crystal; space group; case; experiment; theory; result
AgBiF4(101) surface; P4/mmm; -; -; r2SCAN; ionization potential (IP) 6.3 eV
AcZrO2N; Pnma; -; -; r2SCAN; "G 99 GPa; Young's modulus of elasticity 251 GPa"
PdAg2; C2/m; -; -; r2SCAN; total magnetic moment per atom 0.0 μB per atom
Mg16Sb8N23H; P1; -; -; r2SCANh; total magnetic moment per atom 0.0 μB per atom
ScNb4Ge3; I4/mcm; (101) surface; -; r2SCAN; specific surface energy 1.6 J m-2
Co3InN; Pm-3m; (211) surface; -; r2SCAN; specific surface energy 1.6 J m-2
AlTi2TaN4; P63/mmc; -; -; PBEsol; "crystal density 7.95 g/cc; E_hull (compound itself excluded from the hull) 123 meV atom⁻¹; DOS at EF 0.58 per eV per atom"
YZn2(011) surface; Imma; -; -; r2SCAN; specific surface energy 1.1 J m-2
AgMn14S14At; C2; -; -; HSE06; "site magnetic moment (max.) 4.32 μ_B; magnetization 0.00 T; min(E_non-FM) − EFM -108 meV per magnetic atom"
Ba5Sc2NbO9Br2; P4mm; -; -; r2SCAN+rVV10; "crystal density 5.74 g/cc; E_hull (compound itself excluded from the hull) 50 meV atom⁻¹; atomisation energy per atom 6.11 eV/atom; DOS at EF 0.08 per eV per atom"
Cu3Ti3O8; P4332; -; -; r2SCAN; theoretical energy band gap 0.1 eV
Li3Ag2AuGa4Al2O12; C2/m; -; -; an optimally tuned hybrid (PBE-based); "tuned short-range exact-exchange admixture 28.6 %; Wannier function spread (tuning orbital) 1.26 Å²"
SnS; P21/c; spin-paired calculation; SnS (Pnma): volume 24.54 Å³/atom (diffraction); r2SCAN+rVV10; mean atomic volume 25 Å³ per atom
HfTaV2ReOs; Cm; -; -; r2SCAN; total magnetic moment per atom 0.0 μB per atom
LiBTeO5; P21/c; -; -; DD-RSH-CAM with spin-orbit coupling; theoretical energy band gap 6.1 eV
beta-UO2(SO4); -; -; formation enthalpy -1845.6 kJ/mol (β, 298.15 K, solution calorimetry); r2SCAN; ΔEf -2.3 eV/atom
Y2Co3Al9(110) surface; Cmcm; spin-paired calculation; -; r2SCAN; WF 4.3 eV
ordered V3Ge0.5Si0.5(312) surface; Pm-3; -; -; r2SCAN; specific surface energy 2.5 J m-2
WB4; R-3m; (10-17) surface; -; r2SCAN+rVV10; WF 4.9 eV
Zn12Sn5Si7N24; P1; Al on Si's site; -; the study of a defect (r2SCAN+rVV10, against HSE06's band edges, with one trapped carrier's self-interaction removed); E_form (mid-gap Fermi level, growth conditions favoring the defect) 0.21 eV
Rb2SeS4; C2; -; -; r2SCAN+rVV10; "crystal density 2.71 g/cc; E_hull (compound itself excluded from the hull) 72 meV atom⁻¹; atomisation energy per atom 3.04 eV/atom"
Zr36Ga18N19; P-6m2; -; -; r2SCAN; "crystal density 6.85 g/cc; atomisation energy per atom 6.01 eV/atom; DOS at EF 0.317 per eV per atom"
In2Ti4N3; R-3m; spin-paired calculation; -; r2SCAN; mean atomic volume 13 Å³ per atom
Na2MoTe4O12; C2/c; -; -; r2SCAN; total magnetic moment per atom 0.0 μB per atom
Ca2PbZrO6; P-1; (101) surface; -; r2SCAN; specific surface energy 1.0 J m-2
Ba3(O2)4; I4/mmm; -; -; r2SCAN; bulk elastic modulus 48 GPa
KBaScWO6(110) surface; P4/nmm; -; -; r2SCAN; specific surface energy 1.1 J m-2
corundum-type Co2O3(01-12) surface; -; on: cation; -; r2SCAN+U; "H2O adsorption energy at a metal or metalloid cation site -1.18 eV; NH3 adsorption energy at a metal or metalloid cation site -1.57 eV; ΔΔE_ads(H2O − NH3) at a metal/metalloid ion site 0.39 eV"
CaRh3Zn2(21-30) surface; P6/mmm; -; -; PBEsol; specific surface energy 1.7 J m-2
BaLaBiBeS5; P212121; -; -; r2SCAN+rVV10; total magnetic moment per atom 0.0 μB per atom
ScNi; Cmcm; -; -; r2SCAN; bulk elastic modulus 101 GPa
K12Mg11AlTe12SCl11; P1; -; -; HSE06; theoretical energy band gap 3.4 eV